Q: What does MACE-MPA-0 (machine-learned potential) give for a 2D sheet of ordered Hf₀.₅Zr₀.₅SnSe₄ (in-plane uniaxial ε = +2.4%, ⊥ shortest lattice translation, other dimensions kept constant)?
A: The energy relative to the unstrained cell is 3.785 meV/atom and the uniaxial stress, positive in tension is 1.139 N/m.

Q: What does PET-OMat-S (machine-learned potential) give for orthorhombic La₂Co₃ (space group Cmce) (biaxially strained by +1% in the (001) plane)?
A: The energy relative to the unstrained cell is 0.508 meV/atom and the mean in-plane stress, positive in tension is 0.414 GPa.

Task: estimate the GGA-PBEsol result for AuInCr4Se8 (space group F-43m).
Answer: net moment 0.9 μB per atom

Q: What does r²SCAN+D3(BJ) give for 3R-TaS₂ (external pressure of 1 GPa)?
A: The density of states within about 0.2 eV of the Fermi level is 0.736 states/eV per atom and the mean Fermi velocity is 2.740 10⁵ m/s.

Task: estimate the GGA-PBEsol result for monoclinic Ga₅AlP₄As₂ (space group Cm) (biaxially strained by -4.5% in the (100) plane).
Answer: lattice constant a 17.59 Å, lattice constant b 3.724 Å, lattice constant c 7.452 Å, density 4.519 g/cm³, mean distance to the nearest neighbour 2.334 Å and shortest distance from As to its first shell of neighbours 2.391 Å

Q: What does optB88-vdW give for Sn4Se3S (space group Pm-3m)?
A: The volume is 28 Å³ per atom.

Task: estimate the GGA-PBEsol result for tetragonal Sr₂TiNbO₆ (space group P4/mmm) (biaxially strained by +1.5% in the (001) plane).
Answer: calculated band gap 0.0 eV

Task: estimate the GGA-PBE result for monoclinic MnMoSi₂ (space group P2₁).
Answer: net moment 0.4 μB per atom

Task: estimate the PET-OMat-S (machine-learned potential) result for NaCl-type ScSb.
Answer: shear modulus (Hill average) 31.73 GPa, Young's modulus (Hill average) 81.67 GPa, elastic constant C11 144.8 GPa, elastic constant C12 23.36 GPa and elastic constant C44 19.91 GPa

Task: estimate the r²SCAN result for trigonal NbMoCN (space group P3m1) (under uniaxial strain of +1.5% in the [0001] direction).
Answer: density of states within about 0.2 eV of the Fermi level 0.301 states/eV per atom and mean Fermi velocity 3.512 10⁵ m/s

Q: What does DFT-LDA give for beta-Zr₂N₂S?
A: The volume is 14 Å³ per atom.
Experimentally, it has a volume of 14.47 Å³/atom (diffraction).

Q: What does GGA-PBEsol give for orthorhombic CrCS (space group Pmn2₁)?
A: The longest distance from S to its first shell of neighbours is 1.717 Å.

Q: What does GGA-PBEsol give for InGa3Al3Sb7 (space group Cm)?
A: The mean electron mass is 0.03 electron masses.

Q: What does SevenNet-l3i5 (machine-learned potential) give for cubic Rb₃Bi?
A: The shear modulus (Hill average) is 5.67 GPa, the Young's modulus (Hill average) is 14.20 GPa, the elastic constant C11 is 12.82 GPa, the elastic constant C12 is 7.93 GPa, the elastic constant C44 is 9.84 GPa and the Poisson's ratio (Hill average) is 0.252.

Task: estimate the GGA-PBE result for Ca3Ni4Bi8 (space group Pbam).
Answer: net moment 0.0 μB per atom

Task: estimate the CHGNet 0.3.0+D3(BJ) (machine-learned potential) result for tetragonal CdSnO₂ (space group P4mm) (external pressure of 2 GPa) (remark: doubtful: it relaxed to a cell whose proportions differ from the given one's by over 8%).
Answer: volume 15 Å³ per atom